At2 Cl2 Cs2 Pb1 (I4/mmm); DFT (LDA); atomic volume 41.0 A^3/atom
As2 Bi2 Hg1 In1 (Pm); DFT (r2SCAN) (remark: without LO-TO splitting); highest optical phonon frequency at Γ 151 cm⁻¹
Al7P3Bi2Sb2 (R3m); r2SCAN+SOC; theoretical band gap 0.00 eV
Al3 In1 Sb4 (P3m1); SevenNet-l3i5 (machine-learned potential); heat of formation -0.15 eV atom⁻¹
Bi1 S1 Sb1 Te2 (P2/m); rVV10; Hill-averaged shear modulus GH 19.53 GPa; VRH Young's modulus 49.27 GPa; ω_max(Γ) of the simulation cell 191.7 cm⁻¹; polycrystalline Poisson's ratio ν (Hill average) 0.262
Cs2AgBiCl6 double perovskite (Fm-3m); WC; atomic volume 30.6 A^3/atom [observed: volume = 31.43 Å³/atom (293 K, diffraction)]
La1 Si1 Zr1 (P4/nmm); DFT (PBEsol); atomic volume 23.9 A^3/atom
As6 Ga5 In1 (P31m), uniaxial [11-20] strain of -3%; MACE-MPA-0 (machine-learned potential); atomic volume 24.4 A^3/atom
Ge1 Nb1 Ta1 (Fmmm), uniaxial [001] strain of +2%; DFT (r2SCAN); largest Ta–ligand distance in the first coordination shell 3.362 angstrom; average transverse strain -0.579 %
Ag3 Au1 In1 Sn1 (P3m1), lattice parameters set to Pd₃AuInSn values; N12; theoretical band gap 0.00 eV
Al1 In1 S3 (Cc); WC (remark: doubtful: it includes the strain energy of another functional's geometry); mixing enthalpy with respect to I41md In₂S₃ and I41md Al₂S₃ -5.159 meV per atom
Nb1 Pt1 Se6 Ti1 (P3m1); r2SCAN+D3(BJ); mass per unit volume 6.783 g cm⁻³; mean nearest-neighbour distance 2.553 angstrom; lattice parameter a 3.585 angstrom; unit cell dimension c 17.81 angstrom; average distance from the Nb site to its 6 nearest neighbors 2.617 angstrom